Calculated properties

formula & space group & system & method & remark & result & lab value \\
\hline
LaAu₂ZnGa₂ & P-3m1, no. 164 & - & SevenNet-0 (machine-learned potential) & - & elastic constant C11 117.6 GPa; elastic constant C12 91.31 GPa; elastic constant C13 64.25 GPa; elastic constant C33 94.00 GPa; elastic constant C44 -17.54 GPa & - \\
ordered Cd₀.₅Zn₀.₅Al₁.₅In₀.₅O₄ & Cm, no. 8 & - & PBEsol & - & static dielectric constant 12 & - \\
Nb₆PdGa & Pm-3, no. 200 & - & HSE06 & - & theoretical band gap 0.0 eV & - \\
scheelite strontium tungstate & - & +0.75% strain applied along the [110] axis & PBEsol & without LO-TO splitting & highest zone-center phonon frequency 914 cm-1 & unstrained SrWO4 (I41/a): highest zone-centre phonon 921 cm⁻¹ (room-temperature Raman scattering) \\
Nb₅Mo₃ & P4/mmm, no. 123 & -2% (100) biaxial strain & SevenNet-l3i5 (machine-learned potential) & - & lowest optical phonon at the zone centre (negative if imaginary) 49.84 cm⁻¹ & - \\
Nb₂AlSb₃ & P-4m2, no. 115 & - & HISS & - & density of states within about 0.2 eV of the Fermi level 0.177 states/eV per atom & - \\
MgSn₅ & P-62m, no. 189 & +2.25% strain applied along the [0001] axis & PBEsol & - & volume 26 Å³/atom & - \\
Ru2Cu2Zn3Cd & Fmmm & +2% biaxial strain in the (001) plane & PBEsol & - & theoretical band gap 0.0 eV & - \\
ordered Mg₀.₇₅Zn₀.₂₅Se & I-42m, no. 121 & - & r2SCAN & - & formation energy -1.3 eV/atom & - \\
Mg3SnSe4 & P4/mmm & on the lattice of Mg3SnS4 & r2SCAN & - & density of states within about 0.2 eV of the Fermi level 0.020 states/eV per atom & - \\
Cs₂KCuF₆ double perovskite & - & -2.4% (111) biaxial strain & AK13 & - & net magnetic moment 0.2 μB/atom & - \\
alpha-GeSe & Pnma & -1.5% biaxial strain in the (001) plane & r²SCAN+rVV10 & - & longest distance from Se to its first shell of neighbours 2.563 Å; strain normal to the (001) plane 1.901 % & - \\
LaNi4Zn2 & I4/mmm & - & HSE06 & doubtful: it includes the strain energy of another functional's geometry & formation energy -0.2 eV/atom & - \\
V₂MoO₈ & Cmm2, no. 35 & -1.5% strain applied along the [010] axis & GW (G0W0 from HSE06) & - & theoretical band gap 2.8 eV & - \\
Te₂As₂S & R-3m, no. 166 & - & BEEF-vdW & without LO-TO splitting & highest zone-center phonon frequency 220 cm-1 & - \\
cubic Ca2Sn & Fm-3m & -1% uniaxial strain along [001] & PBEsol & - & energy relative to the unstrained cell 0.697 meV/atom; uniaxial stress, positive in tension -0.609 GPa & - \\
Sc₃CoIn₂ & P4/mmm, no. 123 & +1.2% (110) biaxial strain & HSE06 & - & net magnetic moment 0.1 μB/atom & - \\
PdCuIn₂ & P4/mmm, no. 123 & - & PBEsol & - & bulk modulus 115 GPa & - \\
Mg3Y & Pm-3m & - & rMS-RPBEl & - & density of states within about 0.2 eV of the Fermi level 0.827 states/eV per atom; mean Fermi velocity 4.908 10⁵ m/s & - \\
TiCoAl₅ & P4/mmm, no. 123 & - & HISS & doubtful: the k-mesh, or the interpolation on it, may be too coarse & density of states within about 0.2 eV of the Fermi level 0.237 states/eV per atom & - \\
NbRhCo4 & F-43m & - & HISS & - & density of states within about 0.4 eV of the Fermi level 0.485 states/eV per atom; spin polarisation near the Fermi level -21.96 %; largest spin moment on one atom 2.082 μB & - \\
Ca₄NSbTe & Cmcm, no. 63 & - & PET-OMAD-S (machine-learned potential) & - & volume 25 Å³/atom & - \\
nickel monosilicide & P2₁3, no. 198 & in the NiGe lattice & PBEsol+DMFT & - & largest lasting moment of a d shell in the paramagnet 0.024 μB; largest instantaneous moment of a d shell 0.983 μB; mass enhancement of the quasiparticles 1.173 & - \\
SrSnCl₆ & Fm-3m, no. 225 & - & PBEsol & - & bulk modulus 25 GPa & - \\